Calculated properties

GaAlO3 in C2/c
functional: HSE06 hybrid DFT
calculated E$_{gap}$: 4.94 eV
lab value: GaAlO3 (alloy, R-3c): band gap = 6.45 eV (film, XPS energy-loss onset)

InGaS2 in R3m
functional: HSE06 hybrid DFT
calculated E$_{gap}$: 1.94 eV

Pb$_{2}$BeSi$_{2}$O$_{7}$ in C2/c, No. 15
functional: DD-r²SCANH with spin-orbit coupling
calculated E$_{gap}$: 5.31 eV

NaCaHO in Pm, No. 6, start: r²SCAN
functional: GW (G0W0 from r²SCAN)
calculated E$_{gap}$: 6.38 eV